Simulation summary

* Sm₃NS₃ in Pnma: r2SCAN meta-GGA mean atomic volume 22.4 Å3/atom
* boron nitride in P6₃/mmc: r2SCAN+rVV10 mean atomic volume 9.5 Å3/atom [experiment: volume 9.04 Å³/atom (diffraction)]